Task: estimate the HSEsol result for a sheet of orthorhombic Pd2Se3 (Cmcm) (2 layers thick).
Answer: computed direct band gap 1.260 eV

Task: estimate the r²SCAN result for the (010) surface of GaAl3N2P2 (Cm) (3.5 Å film).
Answer: computed direct band gap 2.897 eV

Q: What does HSEsol+SOC give for orthorhombic InAl4P4As (Imm2)?
A: The computed direct band gap is 1.852 eV.

Q: What does HSE06 give for a (110)-oriented surface of tetragonal Li2BrI (I-42d) (8.6 Å thick film)?
A: The computed direct band gap is 5.600 eV.

Task: estimate the r²SCAN result for a (11-20)-oriented surface of rhombohedral CdHgS2 (R3m) (4.1 Å thick film).
Answer: computed direct band gap 1.931 eV

Q: What does rev-vdW-DF2 give for a sheet of TeS2 (C2) (1 layer) (remark: doubtful: it relaxed to a cell whose proportions differ from the given one's by over 8%)?
A: The computed direct band gap is 2.134 eV.

Q: What does WC give for a (11-20)-oriented surface of rhombohedral Ga3B2NP4 (R3m) (3.4 Å thick film)?
A: The computed direct band gap is 1.821 eV.

Task: estimate the TASK result for monoclinic AgBO2 (C2/c).
Answer: computed direct band gap 2.796 eV

Q: What does HSE06+D3 give for a sheet of TiSn4Se10 (C2/m) (2 layers)?
A: The computed direct band gap is 1.325 eV.

Q: What does AM05 give for BiVO4 (C2)?
A: The computed direct band gap is 2.792 eV.

Task: estimate the HSE06 result for a sheet of monoclinic CoAlCl6 (C2) (2 layers thick).
Answer: computed direct band gap 3.588 eV

Q: What does HSE12 give for the (11-20) surface of NaLi2LaP2 (P-3m1) (8.6 Å film)?
A: The computed direct band gap is 1.979 eV.

Task: estimate the HSE06 result for the (100) surface of YTaN2O (Pnma) (5.7 Å film).
Answer: computed direct band gap 3.180 eV
Measurements on bulk YTaN2O (alloy, Pnma) find a band gap of 2.1 eV (diffuse reflectance).

Q: What does mBEEF give for rhombohedral CaZnSbH (R3m)?
A: The computed direct band gap is 1.167 eV.

Task: estimate the HSE06 result for a (11-20)-oriented surface of rhombohedral Sr2ScBiO6 (R-3) (8.7 Å thick film).
Answer: computed direct band gap 2.756 eV

Q: What does HSE06 give for a (11-20)-oriented surface of rhombohedral AgGaTe2 (R3m) (11.1 Å thick film)?
A: The computed direct band gap is 0.887 eV.
When bulk AgGaTe2 (chalcopyrite, I-42d) is measured, the band gap is 1.35 eV.

Q: What does N12-SX give for YCuSe2 (P3m1)?
A: The computed direct band gap is 2.445 eV.

Task: estimate the HSE06 result for monoclinic TlZnCl3 (C2/m).
Answer: computed direct band gap 5.235 eV

Task: estimate the HSEsol result for a (101)-oriented surface of tetragonal AuGaSe2 (P42/m) (17.6 Å thick film).
Answer: computed direct band gap 3.009 eV

Task: estimate the HSEsol+SOC result for a (010)-oriented surface of orthorhombic CdS (Pmmn) (19.1 Å thick film).
Answer: computed direct band gap 2.266 eV
In experiments on bulk CdS (hexagonal, P63mc), the band gap is 2.42 eV.

Q: What does HSEsol give for tetragonal Cs2CaF4 (I4/mmm)?
A: The computed direct band gap is 8.097 eV.

Task: estimate the HSE06 result for a (010)-oriented surface of orthorhombic Cs2AgCuO4 (Amm2) (10.4 Å thick film).
Answer: computed direct band gap 3.008 eV

Task: estimate the r²SCAN result for the (100) surface of YInSe3 (P21/m) (20.9 Å film).
Answer: computed direct band gap 1.985 eV

Task: estimate the vdW-DF-cx result for tetragonal Bi2O2ClBr (P4mm).
Answer: computed direct band gap 2.610 eV

Task: estimate the HSE06 result for the (010) surface of ZnTe (Pmmn) (6.6 Å film).
Answer: computed direct band gap 2.587 eV
Experiment gives bulk ZnTe (zinc blende, F-43m) a band gap of 2.25 eV.

Q: What does HSE12 give for monoclinic Fr2Na3Br5 (C2/m)?
A: The computed direct band gap is 5.237 eV.

Q: What does HSEsol give for tetragonal Cs2AgAuCl2Br4 (I4/mmm)?
A: The computed direct band gap is 1.564 eV.

Q: What does HISS+SOC give for monoclinic Pb4SnSe5 (C2/m) (remark: doubtful: the gap is so narrow that the bands may be crossed or inverted)?
A: The computed direct band gap is 0.143 eV.

Task: estimate the HSE06+D3(BJ) result for a sheet of monoclinic Sc2Sb2Se3Te3 (Cm) (2 layers thick).
Answer: computed direct band gap 0.376 eV

Q: What does HSE06 give for the (001) surface of NaInSi2O6 (C2/c) (5.1 Å film)?
A: The computed direct band gap is 2.887 eV.

Task: estimate the HSE06+D3 result for a sheet of ZrS2 (R-3m) (3 layers).
Answer: computed direct band gap 2.581 eV

Q: What does LDA give for a (100)-oriented surface of monoclinic Al5P2As3 (C2) (4.4 Å thick film) (remark: doubtful: the gap is so narrow that the bands may be crossed or inverted)?
A: The computed direct band gap is 0.281 eV.